Computed values

| Formula | Symmetry | Method | Formation enthalpy [eV atom⁻¹] | expt. |
|---|---|---|---|---|
| B2 ScPd | - | r2SCAN0 | -1.01 | formation enthalpy -179 kJ/mol |
| Sr2ZnSn2OS6 | P-421m | r2SCAN0 | -1.46 | - |